DFT results

Formula, Symmetry, System, expt., Functional, Remark, Result
CrPb, P63/mmc, on the lattice of CrSb, -, DFT (PBE), -, mean NN distance 2.743 angstrom; mean distance d_avg of the 6 nearest atoms from the Pb site 2.743 angstrom
wurtzite SiGe, P63mc, +3% biaxial strain in the (0001) plane, "Si0.5Ge0.5 (diamond-type random alloy, Fd-3m): highest zone-centre phonon = 490 cm⁻¹ (film, 300 K, Raman scattering)", DFT-LDA, without LO-TO splitting, highest phonon wavenumber at q = 0 (without LO–TO splitting) 377 cm^-1
Ga2NAs, Cm, "+1% biaxial strain in the (001) plane, other dimensions held", -, r2SCAN meta-GGA, -, "DOS within ~0.4 eV of EF 0.054 states/eV per atom; strain-induced change in total energy 2.437 meV atom⁻¹; average in-plane normal stress (+ tensile, − compressive) 2.371 GPa"
HfTiCSi, R3m, +3% biaxial strain in the (0001) plane, -, r2SCAN meta-GGA, -, relative change in the (0001) interplanar spacing -2.785 %
Mg3Fe4Al2, P-1, -, -, DFT (PBE), -, mean atomic volume 14.9 Å³ per atom
AgCuNiSn, F-43m, +1.5% biaxial strain in the (001) plane, -, r²SCAN+rVV10, -, DOS within ~0.2 eV of EF 0.393 states/eV per atom; average electron speed at the Fermi level 8.535 10⁵ m/s
W2PtGe5, P4/mmm, -, -, DFT (PBEsol), -, heat of formation 0.39 eV atom⁻¹
MgZnSe2, R3m, -0.75% biaxial strain in the (0001) plane, -, PET-MAD-S 1.6 (machine-learned potential), without LO-TO splitting, highest phonon wavenumber at q = 0 (without LO–TO splitting) 306 cm^-1